DFT results

We ran DFT-r2SCAN on LaBC$_{5}$ (space group C222$_{1}$, #20) and found that its volume is 11.6 Å³ per atom. When Ba$_{4}$Ir$_{5}$Cd (space group C2/m, #12) is calculated with DFT-r2SCAN, the energy of formation is -0.22 eV per atom. When NaCl-type lithium hydride is calculated with DFT-PBE, the net moment is 0.00 μB per atom. We ran DFT-r2SCAN on KCuThS$_{3}$ (space group Cmcm, #63) and found that its density is 4.75 g/cm³, its energy above competing phases is -30 meV/atom and its cohesive energy is 4.95 eV/atom. When Sr$_{2}$MnSbO$_{6}$ (space group I4/m, #87) is calculated with DFT-PBE, the energy of formation is -2.15 eV per atom. When SrPd$_{3}$O$_{4}$ (space group Pm$\bar{3}$n, #223) is calculated with DFT-PBE, the volume is 12.8 Å³ per atom. Experimentally, it has a volume of 12.36 Å³/atom (diffraction). When manganese(II) iodide (space group Ibam, #72) is calculated with HSE06+D3, the calculated band gap is 4.02 eV. When MnI2 (P-3m1) is measured, the band gap is 4.4 eV (film, 1 layer, scanning tunnelling microscopy and spectroscopy). When Ta3ReTe2 (space group P4mm) is calculated with r2SCAN+rVV10, the calculated band gap is 0.00 eV. We ran r2SCAN+rVV10 on MnFe$_{3}$Ge$_{2}$ (space group P$\bar{3}$m1, #164) and found that its energy of formation is -0.01 eV per atom. When RbZn$_{2}$GaAs$_{3}$ (space group P4$_{2}$/mmc, #131) is calculated with r2SCAN+rVV10, the net moment is 0.00 μB per atom. We ran DFT-HSE06 on Ir$_{3}$Sb$_{2}$Te$_{4}$ (space group P2$_{1}$/c, #14) and found that its calculated band gap is 0.00 eV. When Nb$_{5}$AlSn$_{2}$ (space group I4/mcm, #140) is calculated with DFT-PBE, the volume is 18.6 Å³ per atom.